1. Tb₂MgS₄ (Pbam, #55): r²SCAN (remark: 4f levels left out) computed least direct gap 1.46 eV
2. NaLi₅(CO₃)₃ (P1, #1): HSE computed least direct gap 6.92 eV, density 2.21 g/cm³, energy above competing phases 23 meV/atom
3. Mn₂PI (P-3m1, #164): r2SCAN+rVV10 computed least direct gap 1.12 eV
4. Li₂MnTeSe (I2₁2₁2₁, #24): HSE computed least direct gap 3.21 eV
5. Tl₂O (dithallium oxide) (P-3m1, #164): HSE computed least direct gap 1.22 eV
6. NaBi(IO₃)₄ (P1, #1): GGA-PBE computed least direct gap 3.16 eV
7. Zn₂InGaO₅ (P6₃/mmc, #194): r²SCAN computed least direct gap 1.77 eV; vs measured: band gap 3.16 eV (powder, diffuse reflectance)
8. Ba₃Cr₃N₈ (Cmm2, #35): r²SCAN computed least direct gap 0.20 eV
9. Bi₂CoMnO₆ (R3, #146): HSE computed least direct gap 2.35 eV, density 8.67 g/cm³
10. ordered K₀.₅Na₂.₅Bi (R-3m, #166): HSE computed least direct gap 0.34 eV
11. CsNaBiSb (P212121): HSE computed least direct gap 0.44 eV
12. Sn₅S₂I₆ (C2/m, #12): HSEsol computed least direct gap 1.80 eV, computed band gap with spin-orbit coupling 1.65 eV, density 5.43 g/cm³, energy above competing phases 0 meV/atom
13. Li₂AgLuCl₆ (C2/m, #12): HSE computed least direct gap 5.06 eV
14. Cu4SiAs2P6 (C2/c): HSE computed least direct gap 1.99 eV, density 4.59 g/cm³, energy above competing phases 15 meV/atom
15. CaCuP (P63/mmc): HSE computed least direct gap 1.52 eV, density 4.01 g/cm³, energy above competing phases -143 meV/atom
16. InBr (P-3m1): HSE computed least direct gap 2.17 eV; vs measured: InBr (Cmcm): smallest direct gap 2.33 eV (2 K, polarised reflection)